Benchmark for Sr2Ti6O13 (C2/m)

Volume. Calculations give 12.24 Å³/atom with r2SCAN, 12.26 Å³/atom with r2SCAN+U+rVV10 and 12.39 Å³/atom with r2SCAN+U. In the lab it is 12.38 Å³/atom (diffraction).